Calculated properties

Compound & Symmetry & Case & Theory & Remark & Result & experiment \\
\hline
MgCrO4 & Cmcm & - & r²SCAN & without LO-TO splitting & maximum zone-center phonon frequency (no LO-TO splitting) 1034 cm⁻¹ & - \\
Ca$_2$TaO$_4$ & No. 139 & 2 GPa & LDA & - & mean atomic volume 12.8 Å3/atom & - \\
Co$_5$Al$_4$Pb & No. 123 & - & LDA & doubtful: it includes the strain energy of another functional's geometry & ΔH$_f$ -0.31 eV atom⁻¹ & - \\
Mg$_2$LaNbO$_6$ & No. 146 & - & RPA@r²SCAN & doubtful: it includes the strain energy of another functional's geometry & ΔH$_f$ -3.11 eV atom⁻¹ & - \\
Ir$_2$PdAl$_3$ & No. 123 & in the unit cell of Ir$_2$PdGa$_3$ & r²SCAN & - & density of states within about 0.2 eV of the Fermi energy 0.177 states/eV per atom; intraband plasma frequency ω$_p$ (isotropic average) 5.563 eV; free-carrier plasma energy in the ab plane 5.095 eV; ħω_p,c 6.396 eV; (ρλ)_avg over directions 16.13 10⁻¹⁶ Ω m²; resistivity–mean free path product in the basal plane 18.55 10⁻¹⁶ Ω m² & - \\
CdMnCr$_4$Se$_8$ & No. 216 & - & r²SCAN & - & mean atomic volume 22.1 Å3/atom & - \\
LiS & No. 2 & - & GW (G0W0@HSE06) & - & calculated band gap 3.82 eV & - \\
MnSiAl & No. 131 & - & HSE12s & doubtful; without LO-TO splitting & maximum zone-center phonon frequency (no LO-TO splitting) 395 cm⁻¹ & - \\
B2 PdCu & - & - & GGA-PBEsol & - & density of states within about 0.4 eV of the Fermi energy 1.169 states/eV per atom; G$_{Hill}$ 53.18 GPa; modulus of elasticity (Hill average) 145.6 GPa; C$_{11}$ 208.9 GPa; C$_{12}$ 173.5 GPa; C$_{44}$ 106.3 GPa & - \\
B19 MoIr & Pmma & -2% uniaxial strain along [001] & r²SCAN & - & cell parameter a 4.454 angstrom; unit-cell edge length b 2.768 angstrom; cell length c 4.727 angstrom; density 16.42 g/cm^3; avg. NN distance r$_{NN}$ 2.720 angstrom; smallest first-neighbour distance of iridium 2.720 angstrom & MoIr (Pmma): a = 4.429, b = 2.752, c = 4.804 Å (polycrystal, X-ray powder diffraction, on the paper's own axes) \\
Mg$_5$ZnO$_6$ & No. 164 & 20 GPa & GGA-PBEsol & - & mean atomic volume 8.5 Å3/atom & - \\
ScLaYAg & No. 99 & - & WC & - & density of states within about 0.2 eV of the Fermi energy 1.384 states/eV per atom & - \\
MgRh$_2$Si & No. 225 & - & GGA-PBEsol & - & B$_0$ 201 GPa & - \\
Mg$_2$NiAu$_3$ & No. 166 & - & EAM (force field) & - & mean atomic volume 17.7 Å3/atom & - \\
NaICl6 & R-3 & - & PBEsol+SOC & - & G$_{Hill}$ 5.24 GPa; modulus of elasticity (Hill average) 13.55 GPa; C$_{11}$ 17.60 GPa; C$_{12}$ 5.94 GPa; C$_{13}$ 7.65 GPa & - \\
SrMgCu$_2$ & No. 166 & - & r²SCAN & - & lowest zone-centre optic mode frequency (negative when imaginary) 79.41 cm⁻¹; ab-plane electron-phonon resistivity at 300 K 9.114 μΩ·cm; phonon contribution to the c-axis resistivity at 300 K 23.54 μΩ·cm; λ 0.348; electron mean free path at 300 K 11.12 nm & - \\
SrLa3Zn2 & P4/mmm & - & GGA-PBEsol & - & lowest zone-centre optic mode frequency (negative when imaginary) 52.29 cm⁻¹ & - \\
In$_4$Al$_3$Sb$_3$As$_4$ & No. 160 & in the unit cell of In$_4$Ga$_3$Sb$_3$As$_4$ & PET-OMat-S (machine-learned potential) & without LO-TO splitting & maximum zone-center phonon frequency (no LO-TO splitting) 340 cm⁻¹ & - \\
CoNi$_3$Al$_2$ & No. 10 & - & MACE-MPA-0 (machine-learned potential) & - & ΔH$_f$ -0.40 eV atom⁻¹ & - \\
Na$_2$WOCl$_5$ & No. 107 & - & HSEsol & - & calculated band gap 0.00 eV & - \\
CaPS$_3$ & No. 148 & - & PET-OMAD-S+D3(BJ) (machine-learned potential) & - & G$_{Hill}$ 16.49 GPa; modulus of elasticity (Hill average) 42.35 GPa; C$_{11}$ 81.84 GPa; C$_{12}$ 33.70 GPa; C$_{13}$ 15.04 GPa; C$_{33}$ 35.79 GPa & - \\
Sr$_2$ZrTiN$_4$ & No. 99 & in the unit cell of Ba$_2$ZrTiN$_4$ & r²SCAN & - & avg. NN distance r$_{NN}$ 2.182 angstrom; average first-shell bond length around the Sr site 3.102 angstrom & - \\
LiLaOS & No. 129 & - & r²SCAN & - & mean atomic volume 17.6 Å3/atom & - \\
Ga$_4$P$_3$As & No. 156 & ε$_{biax}$ = +1% in the (11$\bar{2}$0) plane & HISS & - & calculated lowest direct bandgap 2.118 eV & - \\